formula & space group & case & experiment & functional & volume [A^3/atom] \\
\hline
CaAgIn10 & P6/mmm & - & - & PBE & 29.6 \\
HfNbCN & R3m & - & - & SevenNet-l3i5 (machine-learned potential) & 11.7 \\
ordered Sn$_{0.2}$Si$_{0.3}$Ge$_{0.5}$ & I$\bar{4}$m2 & - & - & PET-OMat-S (machine-learned potential) & 24.9 \\
Hf1 Pt1 Te4 & P2/m & - & - & vdW-DF-cx & 28.1 \\
ordered CsCl$_{0.6}$Br$_{0.4}$ & Cmmm & ε_[010] = +2%, uniaxial & - & vdW-DF-cx & 35.9 \\
S1 Te1 W1 & P3m1 & - & - & r2SCAN+rVV10 & 21.7 \\
Na6FeB4O10 & P-1 & - & - & PBE+U & 13.4 \\
Ag2 Cu3 Ni1 Sn2 & R3m & at p = 1.5 GPa & - & r²SCAN & 15.3 \\
SnTiO2S & Pmm2 & - & - & LDA & 14.7 \\
K$_{2}$TiF$_{6}$ (potassium hexafluorotitanate) & P$\bar{3}$m1 & - & volume 14.63 Å³/atom (diffraction) & r²SCAN & 14.3 \\
MnHg2Sn2 & Fmmm & - & - & MACE-MPA-0 (machine-learned potential) & 24.8 \\
Co3 Ni1 Sb12 & R$\bar{3}$ & - & - & PBE & 23.9 \\
LiAgF2 & Pmn21 & - & - & r²SCAN & 12.7 \\
Mo2 N3 Ta1 & P$\bar{3}$m1 & at p = 9 GPa & - & PET-MAD-S 1.6 (machine-learned potential) & 10.1 \\
Rb4PCl & P-6m2 & at 1 GPa & - & PW91 & 34.8 \\
Co1 Ni2 Rh1 & C2/m & - & - & SevenNet-l3i5 (machine-learned potential) & 11.7 \\
anhydrite (calcium sulfate) & - & ε$_{biax}$ = -4.5% in the (010) plane & unstrained CaSO4 (Cmcm): volume 12.71 Å³/atom (diffraction) & PBEsol & 11.8 \\
Ag1 As1 Ca1 & P$\bar{6}$2m & - & volume 21.32 Å³/atom (diffraction) & r²SCAN & 21.5 \\
Bi1 Sb1 Te3 & R$\bar{3}$m & R$\bar{3}$m chemical order, 33% hetero-pairs & - & PBE+D3(BJ) & 32.5 \\
ordered In$_{0.25}$Al$_{0.75}$As & R3m & ε$_{biax}$ = +1.6% in the (0001) plane & - & GFN1-xTB (tight binding) & 23.2 \\
Hf1 O6 Pb2 Zr1 & Fm$\bar{3}$m & - & - & SevenNet-l3i5 (machine-learned potential) & 14.6 \\
Co3 Si8 Ti1 & Cmmm & at p = 4 GPa & - & PBE & 13.6 \\
C2 Si1 Zr1 & P6$_{3}$mc & ε$_{biax}$ = +3% in the (0001) plane & - & PET-OMat-S+D3(BJ) (machine-learned potential) & 13.8 \\
A15 Cr$_{3}$Pt & - & P42/mmc before relaxation & volume 13.08 Å³/atom (diffraction) & revTPSS & 12.2 \\
Ta3Ni2Si & Fd-3m & at 2.5 GPa & - & MACE-MPA-0 (machine-learned potential) & 14.4 \\
Nb1 Te4 W1 & P$\bar{3}$m1 & - & - & LDA & 24.2 \\
Mg1 O3 Zn2 & C2/m & - & - & rigid-ion Morse (force field) & 9.2 \\
W6PtPd & P4/mmm & - & - & PBE & 15.8 \\
Ge1 Si5 & C2/m & - & - & Tersoff (force field) & 20.4 \\
Ga1 Sn1 Zr6 & P$\bar{6}$m2 & ε$_{biax}$ = -1% in the (0001) plane & - & PBE & 21.2 \\
B1 Co1 Ru1 & Fmmm & - & - & PBE & 10.1 \\
hexagonal Mg$_{2}$Ni & - & ε$_{biax}$ = -1% in the (11$\bar{2}$0) plane & unstrained Mg2Ni (P6222): volume 17.25 Å³/atom (diffraction) & MACE-MPA-0 (machine-learned potential) & 17.1 \\